Computed values

Bi2SO5 (P1), under 5 GPa by mBJ → electron band mass 0.81 m0
CrVZrN3 (P3m1), (0001) in-plane biaxial strain of +1.5% by LDA → near-Fermi-level density of states (DOS, window half-width ≈ 0.2 eV) 0.581 states/eV per atom, spin polarization around the Fermi energy -3.11 %, largest single-site spin moment (m_max) 1.671 Bohr magnetons, MAE (positive for easy axis) -0.001 meV per atom, magnetocrystalline anisotropy energy density (positive for an easy axis) -0.012 MJ/m³, orbital magnetic moment of the most magnetic element -0.019 Bohr magnetons
ordered Cd0.4Zn0.6Se0.6Te0.4 (Cm) by HSE06 → ⟨dNN⟩ (Cd site, 4-fold coordination) 2.714 Å
TaRe2S4Se2 (P3m1) by r2SCAN → near-Fermi-level density of states (DOS, window half-width ≈ 0.2 eV) 0.661 states/eV per atom
H3GaNF3 (Aem2), (010) in-plane biaxial strain of +0.75% by r2SCAN → lattice parameter a 5.497 Å, lattice parameter b 5.424 Å, unit cell dimension c 9.694 Å, D_calc 3.304 g/cm^3, mean nearest-neighbour distance 1.461 Å, minimum first-shell distance around F 1.858 Å [expt.: H3GaNF3 (Aem2): a = 5.446, b = 5.446, c = 9.866 Å (diffraction, on the paper's own axes)]
PuPd2Si2 (I4/mmm), (110) in-plane biaxial strain of +1.6% by HSE06 → magnetic moment per atom 0.00 μB per atom
Hg3MgSTe3 (R3m) by MACE-MPA-0 (machine-learned potential) → C44 10.42 GPa, VRH Poisson's ratio 0.338, polycrystalline longitudinal sound velocity 2.900 km/s, vt (polycrystal) 1.434 km/s, Debye temperature derived from elastic moduli 147.7 K
ordered Cd0.75Hg0.25Se (R3m) by PET-OMAD-S (machine-learned potential) → atomic volume 28.3 Å³/atom
orthorhombic CsPbBr3 by PBEsol → calculated direct band gap 2.853 eV
MnGeTe3 (R-3), spin-paired calculation by LDA (remark: doubtful: it includes the strain energy of another functional's geometry) → energy difference ΔE with respect to the ferromagnetically initialised state 235.9 meV per Mn atom
PbTiAs2O8 (P-3) by DD-RSH-CAM → calculated direct band gap 5.603 eV, 50th-percentile optical transition energy 9.482 eV
FePdB2 (Imma), antiferromagnetic order between adjacent (100) planes by PBEsol → D_calc 8.572 g/cm^3, mean nearest-neighbour distance 1.989 Å
Cr2Ru3Al (P4/mmm) by SevenNet-0 (machine-learned potential) → atomic volume 13.3 Å³/atom
V3Mn2Al (P4/mmm) by SOGGA → near-Fermi-level density of states (DOS, window half-width ≈ 0.2 eV) 0.871 states/eV per atom
Sn8Si7C (R3m), under 4 GPa by PBEsol → atomic volume 24.1 Å³/atom
Mn2HgS2Te (I-4m2) by HSE06 (remark: not the ground state; doubtful: it includes the strain energy of another functional's geometry) → formation energy -0.64 eV atom⁻¹
HgMn3S2Te2 (R3m) by r2SCAN → magnetic moment per atom 1.87 μB per atom
Mn7Pb (Fm-3m) by PBEsol (remark: doubtful) → magnetic moment per atom 1.05 μB per atom
Pd5Pt (P-62m), lattice parameters set to Pd5Ni values by MACE-MPA-0 (machine-learned potential) → VRH shear modulus G 57.66 GPa, polycrystalline Young's modulus (Hill) 158.1 GPa, C11 279.9 GPa, C12 183.7 GPa, C13 141.5 GPa, C33 347.9 GPa
MgCN2 (R-3m), -1% uniaxial strain along [0001] by HSE06 → calculated direct band gap 5.823 eV, hole effective mass (harmonic mean over directions) 1.110 m0, E_strained − E_unstrained 1.225 meV per atom, uniaxial stress (+ tensile, − compressive) -3.572 GPa
ordered Zr0.75Ti0.25O2 (P-43m), (001) in-plane biaxial strain of +2.4%, no out-of-plane cell relaxation by DD-r²SCANH → calculated direct band gap 5.434 eV
Zr2Nb4TaMoGe4 (I4mm) by PET-OMAD-S (machine-learned potential) → atomic volume 17.2 Å³/atom
TaW2S2Se4 (P3m1) by LDA → calculated band gap Eg 0.00 eV
VF3 (Pm-3m), moments aligned in the same direction by HSE06 → largest single-site spin moment (m_max) 1.538 Bohr magnetons